DFT results

formula, space group, functional, result, measured
inverse spinel NiFe2O4, Imma, BEEF-vdW, a 5.949 angstrom; unit-cell edge length b 5.968 angstrom; lattice parameter c 8.360 angstrom, -
Pb, #225, rev-vdW-DF2, a 4.995 angstrom, "a = 4.95 Å (298 K, bulk)"
wurtzite CdSe, -, PBE0, a 4.347 angstrom; lattice parameter c 7.082 angstrom, a = 6.05 Å
NaI, #225, rev-vdW-DF2, a 6.442 angstrom, "a = 6.46 Å (rock-salt (B1), 298 K)"
B6P, R-3m, vdW-DF-cx, a 5.994 angstrom; lattice parameter c 11.838 angstrom, "a = 5.989, c = 11.859 Å (powder X-ray diffraction)"
Ba₄Ga₄SnSe₁₂, #114, HSE06 hybrid DFT, a 13.812 angstrom; lattice parameter c 6.529 angstrom, "a = 13.607, c = 6.51 Å (153 K, diffraction)"
monoclinic CuF₂, -, vdW-DF3-opt2, a 3.349 angstrom; unit-cell edge length b 4.571 angstrom; lattice parameter c 5.332 angstrom; beta 120.40 degrees, "a = 3.294, b = 4.568, c = 5.358 Å (4.2 K, neutron powder diffraction, on the paper's own axes)"
B2 HfCo, -, HSE06+D3, a 3.159 angstrom, "a = 3.165 Å (primitive cubic, powder, mechanically alloyed)"
Pb2V2O5(SeO3)2, P-1, B3LYP, a 7.039 angstrom; unit-cell edge length b 7.328 angstrom; lattice parameter c 10.175 angstrom; unit-cell parameter α 97.83 degrees; beta 93.51 degrees; angle between the a and b axes 95.70 degrees, -
Heusler Ru₂MnGa, #225, B3LYP, a 6.051 angstrom, "a = 5.992 Å (L21, 298 K)"
monoclinic GaTe, C2/m, SCAN, a 18.039 angstrom; unit-cell edge length b 4.089 angstrom; lattice parameter c 10.708 angstrom; beta 106.56 degrees, "a = 17.404, b = 4.077, c = 10.456 Å (on the paper's own axes)"
siderite (FeCO₃), #167, RPBE, a 4.779 angstrom; lattice parameter c 15.931 angstrom, "a = 4.692, c = 15.38 Å (siderite, single crystal, X-ray diffraction)"
orpiment (As2S3), P21/c, r2SCAN meta-GGA, a 4.472 angstrom; unit-cell edge length b 10.093 angstrom; lattice parameter c 12.203 angstrom; beta 111.02 degrees, "a = 4.22, b = 9.57, c = 11.46 Å (monoclinic layered orpiment, powder XRD, on the paper's own axes)"
xenotime YPO₄, #141, LAK, a 6.931 angstrom; lattice parameter c 6.062 angstrom, "a = 6.89, c = 6.04 Å (xenotime, natural mineral)"
NiCr₂O₄, #227, vdW-DF3-opt2, a 8.250 angstrom, "a = 8.32 Å (H1_1 (spinel type), diffraction)"
Ca₄LaO(BO₃)₃, #8, revPBE+D3, a 8.150 angstrom; unit-cell edge length b 16.102 angstrom; lattice parameter c 3.626 angstrom; beta 101.29 degrees, "a = 8.166, b = 16.076, c = 3.631 Å (295 K, powder XRD, on the paper's own axes)"
Ca5(PO4)3F, P63/m, AM05, a 9.395 angstrom; lattice parameter c 6.853 angstrom, "a = 9.37, c = 6.88 Å (apatite)"
wurtzite MgTe, -, DFT (PBEsol), a 4.576 angstrom; lattice parameter c 7.399 angstrom, "a = 4.54, c = 7.395 Å"
corundum-type V₂O₃, -, DFT (PBE), a 4.892 angstrom; lattice parameter c 14.284 angstrom, "a = 4.942, c = 13.99 Å (diffraction)"
LuCo3, R-3m, vdW-DF-cx, a 4.851 angstrom; lattice parameter c 23.777 angstrom, "a = 4.955, c = 24.101 Å (PuNi3 type, X-ray diffraction)"
fcc Pt, -, vdW-DF-cx, a 3.927 angstrom, a = 3.92 Å (fcc)
CsCdInTe₃, #15, PBE0, a 12.729 angstrom; unit-cell edge length b 12.729 angstrom; lattice parameter c 24.729 angstrom; beta 97.39 degrees, -
tetragonal Mn2Sb, P4/nmm, PBE+U, a 4.443 angstrom; lattice parameter c 6.728 angstrom, a = 4.1 Å
orthorhombic SiS2, Ibam, DFT (PBE), a 6.366 angstrom; unit-cell edge length b 11.144 angstrom; lattice parameter c 5.592 angstrom, "a = 5.564 Å (structure determination, on the paper's own axes)"